Simulation summary

crystal & symmetry & system & measured & theory & remark & result \\
\hline
Ni$_2$Pt$_3$Co$_3$(100) & Immm, No. 71 & 3.6 Å thick layer & - & GGA-PBEsol & - & mean distance to the nearest neighbour 2.440 Å; distance between the film's outermost nuclei 2.484 Å; shortest distance between two atoms 2.400 Å \\
BiInAu$_2$ & P$\bar{6}$m2, No. 187 & - & - & HSE & - & density of states within about 0.4 eV of the Fermi level 0.318 states/eV per atom \\
karrooite (MgTi2O5) & Cmcm & Ta substituting for Mg, 1 in 6 & - & r²SCAN & - & substitution energy 1.68 eV \\
CeH2P2O6 & #164 & 2D form, 1 layer thick & - & HSE06+D3 & - & calculated smallest direct gap 3.439 eV \\
In$_4$Se$_3$S & - & two-dimensional (2D) nanosheet & - & rSCAN & doubtful & ionization energy 6.31 eV \\
TiAl$_2$PbO$_6$(001) & C2/c, No. 15 & 11.1 Å thick layer & - & vdW-DF-C09 & doubtful: it includes the strain energy of another functional's geometry & surface energy 1.24 J/m2 \\
Ge$_8$SiC & Imm2, No. 44 & - & - & HSE & - & density of states within about 0.4 eV of the Fermi level 0.028 states/eV per atom \\
Ga2GeSe & I-42d & - & - & MACE-MPA-0 (machine-learned potential) & - & formation energy -0.25 eV/atom \\
ZrTeSe & Cm, No. 8 & - & - & vdW-DF3-opt2 & - & density of states within about 0.4 eV of the Fermi level 0.344 states/eV per atom; energy of mixing from ZrTe2 and ZrSe2 in the C2/m structure 29.28 meV/atom \\
La$_4$Mg$_3$ & P2/m, No. 10 & - & - & GGA-PBEsol & - & density of states within about 0.4 eV of the Fermi level 1.385 states/eV per atom \\
A15 triniobium aluminide & - & rhodium on the niobium site, 1-in-24 replacement & - & SOGGA & - & density of states within about 0.4 eV of the Fermi level 1.131 states/eV per atom \\
ScRh2NiB & P4/mmm & neutral Rh vacancy, 30-atom cell, from the pure elements & - & r²SCAN & - & formation energy 1.86 eV \\
SnGe$_{11}$ & Pmm2, No. 25 & - & - & GFN1-xTB (tight binding) & - & density of states within about 0.4 eV of the Fermi level 0.070 states/eV per atom \\
AlInTe$_3$(010) & Cc, No. 9 & 19.3 Å thick layer & - & PBEsol+D3(BJ) & - & electron affinity 4.10 eV \\
TlScFr$_2$Br$_6$ & Fm$\bar{3}$m, No. 225 & neutral scandium-on-bromine antisite defect, simulation box of 30 atoms & - & r²SCAN & - & mean outward shift of the defect site's first shell of neighbours 0.425 Å; largest shift of a host atom 0.677 Å \\
Ba7Ca & Fm-3m & Li substituting for Ca, 1 in 4 & - & HSE & doubtful: it includes the strain energy of another functional's geometry & substitution energy 0.31 eV \\
palladium(II) selenide (PdSe) & - & thin (11$\bar{2}$0)-oriented layer, roughly 11 Å in thickness, outermost Se sites occupied by Te & - & optB88-vdW & - & work function 4.93 eV \\
CsI$_4$(001) & P2$_1$/c, No. 14 & 10.2 Å thick layer & - & r²SCAN & - & electron affinity 3.66 eV \\
TiHf$_2$N$_3$ & P2$_1$/m, No. 11 & zirconium on the hafnium site (site 1 of 2), with 25% zirconium & - & optB88-vdW & - & density of states within about 0.4 eV of the Fermi level 0.364 states/eV per atom \\
L12-ordered CuAu$_3$ & - & - & - & HSE & doubtful & density of states within about 0.2 eV of the Fermi level 0.201 states/eV per atom \\
CuPN2 & I-42d & Rh substituting for P, 6.25% Rh & - & HSE & - & lattice constant a 4.493 Å; lattice constant c 7.723 Å; mean distance from the doped site to its 4 nearest neighbours 1.904 Å; change in volume per atom 1.446 % \\
IrUSi$_3$(100) & I4mm, No. 107 & 4.1 Å thick layer & bulk IrUSi3 (I4mm): band gap 0 eV (a metal, no gap) & PBEsol+SOC & - & calculated band gap 0.00 eV \\
Pd$_4$W(10$\bar{1}$1) & R$\bar{3}$m, No. 166 & 7.1 Å thick layer & - & GGA-PBEsol & - & surface energy 2.20 J/m2 \\
BaPt4In6 & I-42m & - & - & HSE & - & calculated band gap 0.00 eV \\